Computed values

Formula & Symmetry & experiment & Method & Result \\
\hline
c-boron phosphide & - & bulk modulus = 173 GPa (zinc blende, elastic measurements) & optB88-vdW & bulk modulus K 161 GPa \\
LuNi$_2$B$_2$C (lutetium nickel borocarbide) & #139 & - & HSE06 & enthalpy of formation -0.47 eV/atom \\